Calculations on AgAlSe2O8 (C2/m, No. 12) (under 4 GPa) with hybrid DFT (HSE06) yield a length of lattice vector a of 7.949 Å, a b-axis lattice constant of 5.288 Å, a c-axis length of 7.059 Å, a density ρ of 4.723 g/cc, a mean nearest-neighbor separation of 1.718 Å and a shortest bond length from Ag to its first coordination sphere of 2.493 Å.
Calculations on TiPt2S6 (R-3, No. 148) (under 1.5 GPa) with HSE06+D3 yield a length of lattice vector a of 5.955 Å, a c-axis length of 16.25 Å, a density ρ of 6.293 g/cc, a mean nearest-neighbor separation of 2.377 Å, a shortest bond length from S to its first coordination sphere of 2.372 Å and a longest S bond length in the first coordination shell of 2.415 Å.
With DFT (r2SCAN), we obtain for HfPdAuAl (F-43m, No. 216) a length of lattice vector a of 6.479 Å, a density ρ of 12.43 g/cc and a mean nearest-neighbor separation of 2.805 Å.
Calculations on TiMnPd6 (P4/mmm, No. 123) with DFT (r2SCAN) yield a length of lattice vector a of 3.900 Å, a c-axis length of 7.823 Å, a density ρ of 10.35 g/cc and a mean nearest-neighbor separation of 2.742 Å.
With DFT (r2SCAN), we obtain for V3GaO8 (Cm, No. 8) (spin-unpolarized) a length of lattice vector a of 11.83 Å, a b-axis lattice constant of 3.676 Å, a c-axis length of 6.438 Å, a density ρ of 4.341 g/cc and a mean nearest-neighbor separation of 1.790 Å.
Calculations on LiSc2BiO6 (R3, No. 146) ((0001) plane strained biaxially by -2.25%) with hybrid DFT (HSE06) yield a length of lattice vector a of 5.234 Å, a c-axis length of 14.62 Å, a density ρ of 5.770 g/cc, a mean nearest-neighbor separation of 2.032 Å, a shortest bond length from Li to its first coordination sphere of 2.032 Å and a longest Li bond length in the first coordination shell of 2.032 Å.
Calculations on Pb3Ag2Zn2P4 (P-3m1, No. 164) with DFT (r2SCAN) yield a length of lattice vector a of 4.230 Å, a c-axis length of 15.48 Å, a density ρ of 7.558 g/cc and a mean nearest-neighbor separation of 2.646 Å.
With DFT (r2SCAN), we obtain for Mo2IrPt5 (Amm2) (+1% biaxial strain in the (001) plane) a length of lattice vector a of 4.632 Å, a b-axis lattice constant of 5.555 Å, a c-axis length of 9.533 Å, a density ρ of 18.41 g/cc, a mean nearest-neighbor separation of 2.708 Å and a shortest bond length from Mo to its first coordination sphere of 2.749 Å.
With hybrid DFT (HSE06), we obtain for CaMgPH (R-3m, No. 166) ((0001) plane strained biaxially by -1%) a length of lattice vector a of 4.154 Å, a c-axis length of 29.37 Å, a density ρ of 2.188 g/cc, a mean nearest-neighbor separation of 2.255 Å, a shortest bond length from P to its first coordination sphere of 2.495 Å and a longest P bond length in the first coordination shell of 2.495 Å.
Calculations on Sn3Ge5Si6 (Cm, No. 8) with DFT (r2SCAN) yield a length of lattice vector a of 13.47 Å, a b-axis lattice constant of 4.056 Å, a c-axis length of 12.21 Å, a density ρ of 4.444 g/cc, a mean nearest-neighbor separation of 2.442 Å and a lattice parameter β (conventional cell) of 96.02 degrees.
With DFT (r2SCAN), we obtain for Ni2Ge (P-62m, No. 189) ((0001) plane strained biaxially by +1%) a length of lattice vector a of 6.545 Å, a c-axis length of 2.848 Å, a density ρ of 8.960 g/cc, a mean nearest-neighbor separation of 2.379 Å, a shortest bond length from Ge to its first coordination sphere of 2.338 Å and a longest Ge bond length in the first coordination shell of 2.505 Å.
With DFT (r2SCAN), we obtain for Sr3C (Cmme) (at 0.5 GPa) a length of lattice vector a of 6.776 Å, a b-axis lattice constant of 21.53 Å, a c-axis length of 3.906 Å, a density ρ of 3.204 g/cc, a mean nearest-neighbor separation of 2.918 Å and a shortest bond length from Sr to its first coordination sphere of 2.602 Å.
With HSE06+D3, we obtain for SnS2 (P21/c, No. 14) ((100) plane strained biaxially by -1%) a length of lattice vector a of 6.366 Å, a b-axis lattice constant of 8.742 Å, a c-axis length of 6.330 Å, a density ρ of 3.505 g/cc, a mean nearest-neighbor separation of 2.396 Å and a shortest bond length from Sn to its first coordination sphere of 2.389 Å. When unstrained SnS2 (berndtite, P-3m1) is measured, the density is 4.5 g/cm³ (synthetic).
With rVV10, we obtain for C4H5NO4Se (P-1, No. 2) (+1.6% strain applied along the [010] axis) a length of lattice vector a of 6.495 Å, a b-axis lattice constant of 7.589 Å, a c-axis length of 7.570 Å, a density ρ of 2.211 g/cc, a mean nearest-neighbor separation of 1.253 Å and a shortest bond length from O to its first coordination sphere of 1.248 Å.
With DFT (PBEsol), we obtain for Zn2SnGeAsSb3 (P1) (at 1 GPa) a length of lattice vector a of 6.037 Å, a b-axis lattice constant of 6.049 Å, a c-axis length of 7.376 Å, a density ρ of 5.745 g/cc, a mean nearest-neighbor separation of 2.523 Å and a shortest bond length from Sb to its first coordination sphere of 2.587 Å.
Calculations on N (Immm, No. 71) (under 3 GPa) with HSE06+D3 yield a length of lattice vector a of 3.305 Å, a b-axis lattice constant of 4.295 Å, a density ρ of 1.483 g/cc, a mean nearest-neighbor separation of 1.101 Å, a shortest bond length from N to its first coordination sphere of 1.101 Å and a longest N bond length in the first coordination shell of 1.101 Å. In the lab, N2 (solid) at ambient pressure shows a density of 1.026 g/cm³ (solid nitrogen, cryogenic).
Calculations on URe2 (P63/mmc) (+3% uniaxial strain along [0001]) with DFT (r2SCAN) yield a length of lattice vector a of 5.453 Å, a c-axis length of 8.396 Å, a density ρ of 18.75 g/cc, a mean nearest-neighbor separation of 2.663 Å, a shortest bond length from U to its first coordination sphere of 2.688 Å and a longest U bond length in the first coordination shell of 2.688 Å. Experiment gives unstrained URe2 (MgZn2 type, P63/mmc) a = 5.433, c = 8.501 Å (high-temperature form, above 180 C).
Calculations on Ti2PtAl3 (P63/mmc) with DFT (r2SCAN) yield a length of lattice vector a of 5.180 Å, a c-axis length of 8.103 Å, a density ρ of 6.556 g/cc and a mean nearest-neighbor separation of 2.675 Å.
Calculations on C14H4S12 (P-1) (at 4 GPa) with HSE06+D3 yield a length of lattice vector a of 5.869 Å, a b-axis lattice constant of 6.049 Å, a c-axis length of 12.05 Å, a density ρ of 2.373 g/cc, a mean nearest-neighbor separation of 1.428 Å and a shortest bond length from H to its first coordination sphere of 1.081 Å.
With DFT (r2SCAN), we obtain for YFeGa (P4/nmm, No. 129) ((110) plane strained biaxially by -1%) a length of lattice vector a of 4.238 Å, a c-axis length of 6.188 Å, a density ρ of 6.410 g/cc, a mean nearest-neighbor separation of 2.551 Å, a shortest bond length from Ga to its first coordination sphere of 2.420 Å and a longest Ga bond length in the first coordination shell of 2.420 Å.
Calculations on RbVBr3 (P63/mmc) with DFT (r2SCAN) yield a length of lattice vector a of 7.453 Å, a c-axis length of 6.451 Å, a density ρ of 4.024 g/cc and a mean nearest-neighbor separation of 2.861 Å. As measured, it has a = 7.408, c = 6.28 Å (diffraction).
With DFT (PBEsol), we obtain for PuB6 (P4/mmm) a length of lattice vector a of 4.075 Å, a c-axis length of 4.077 Å, a density ρ of 7.577 g/cc and a mean nearest-neighbor separation of 1.813 Å. In the lab, PuB6 (Pm-3m) shows a density of 7.25 g/cm³ (approximate).
Calculations on C32H30O8S2 (P-1, No. 2) (under 1 GPa) with rVV10 yield a length of lattice vector a of 4.919 Å, a b-axis lattice constant of 10.25 Å, a c-axis length of 13.14 Å, a density ρ of 1.563 g/cc, a mean nearest-neighbor separation of 1.163 Å and a shortest bond length from C to its first coordination sphere of 1.086 Å. Measurements on C32H30O8S2 (P-1) find a = 5.055, b = 10.551, c = 13.479 Å (single crystal, 100 K, single-crystal X-ray diffraction, on the paper's own axes).
With DFT (r2SCAN), we obtain for TiSi3O8 (P2/m, No. 10) ((001) plane strained biaxially by +0.5%) a length of lattice vector a of 4.307 Å, a b-axis lattice constant of 2.746 Å, a c-axis length of 8.609 Å, a density ρ of 4.243 g/cc, a mean nearest-neighbor separation of 1.801 Å and a shortest bond length from O to its first coordination sphere of 1.776 Å.